BaCaMnO4 (No. 107), uniaxially strained by +1.5% along [001] by r2SCAN+rVV10 (remark: doubtful) → conduction-band effective mass 0.41 m0
W2Nb2C3 (No. 12) by PET-MAD-S 1.6 (machine-learned potential) → shear modulus (VRH average) 130.6 GPa, Young's modulus (Voigt–Reuss–Hill average) 337.5 GPa, ν_VRH 0.292, polycrystalline P-wave velocity 6.128 km/s, polycrystalline shear wave velocity 3.323 km/s, elastic-constant Debye temperature T_D 484.6 K
Rb2SnBr2I2 (No. 139), in the unit cell of Rb2GeBr2I2 by DFT-HSE06 → conduction-band effective mass 0.14 m0
Nb3GaC2 (No. 194) by DFT-HSE06 → DOS within ~0.4 eV of E_F 0.212 states/eV per atom
TaRhNi4 (No. 216), (111) in-plane biaxial strain of +2% by DFT-HSE06 → cell volume per atom 12.1 Å³/atom
HgZn2S2Te (No. 156) by HSE03 → theoretical band gap E_g 0.00 eV
Mo4GaTe4Se4 (F-43m), +0.75% biaxial strain in the (001) plane by DFT-r2SCAN → DOS within ~0.4 eV of E_F 0.464 states/eV per atom, spin polarization near the Fermi level -21.07 %, largest on-site spin moment 0.231 μB
K2Pd2CoS4 (Fmmm), spins alternating (001) planes by DFT-PBEsol → density ρ 3.991 g/cm³, average nearest-neighbor distance 2.481 Å
Hf5SnN8 (No. 216) by rev-vdW-DF2 → harmonic mean of the directional hole effective masses 0.578 m0
AlCl3 (No. 148) by rev-vdW-DF2 → bulk modulus B 24 GPa
ordered Ti0.5Zr0.5S1.75Se0.25 (No. 156) by HSE06+D3(BJ) → absorption edge at α = 10 μm⁻¹ 1.774 eV, reflectivity R(λ = 589 nm) 38.64 %, index of refraction at 589 nm 4.118, extinction coefficient κ (λ = 589 nm) 0.808, index of refraction at 193 nm 2.029, extinction coefficient κ (λ = 193 nm) 1.836
AuSbTe (C2/m) by DFT (LDA) → DOS within ~0.2 eV of E_F 0.277 states/eV per atom
In2B4PSb5 (No. 156), (0001) in-plane biaxial strain of +1.5% by r2SCAN+rVV10 → DOS within ~0.4 eV of E_F 0.314 states/eV per atom, avg. in-plane stress (+ = tension) 2.577 GPa
ordered CaMg0.5Hg0.5P2 (No. 119) by DFT-r2SCAN → density ρ 4.282 g/cm³, average nearest-neighbor distance 2.756 Å, lattice parameter along the a axis 3.947 Å, unit-cell parameter c 21.35 Å, average distance from the P site to its first coordination shell 2.802 Å
P (No. 166), under an applied pressure of 4 GPa by DD-r2SCANH → theoretical minimum vertical band gap 2.514 eV; vs lab value: P (orthorhombic black phosphorus (A17), Cmce) at ambient pressure: band gap = 0.35 eV
SrPd2SnP (No. 107), (001) in-plane biaxial strain of -2.4% by PBEsol+DMFT → theoretical band gap E_g 0.00 eV
Fe6PtPd (No. 225), uniaxially strained by +1.5% along [001] by mBEEF → cell volume per atom 12.8 Å³/atom
La2CF2 (R-3m) by vdW-DF-cx (remark: doubtful: it includes the strain energy of another functional's geometry) → E_f -2.34 eV atom⁻¹
Mo2W2S7Te (P3m1), -0.8% uniaxial strain along [11-20] by r2SCAN+D3(BJ) (remark: doubtful: two programs disagree under rev-vdW-DF2) → conduction-band effective mass 0.43 m0
W2S (No. 12), in the unit cell of W2Se by DFT-PBEsol → DOS within ~0.4 eV of E_F 0.595 states/eV per atom
8H-ZnS (P63mc), -2.4% biaxial strain in the (11-20) plane by DFT (LDA) → conduction-band effective mass 0.17 m0; vs lab value: unstrained ZnS (hexagonal (C6v)): electron mass = 0.28 m_e (single crystal)
CoBiS3 (No. 12) by LAK (remark: doubtful: it includes the strain energy of another functional's geometry) → E_f -0.32 eV atom⁻¹
MgHgCdS3 (No. 156) by PET-OMAD-S+D3(BJ) (machine-learned potential) → bulk modulus B 63 GPa
wolframite-type InTaO4, applied [100]–[010] shear of +1.5% by DFT-r2SCAN → elastic strain energy 0.648 meV/atom, shear stress 1.139 GPa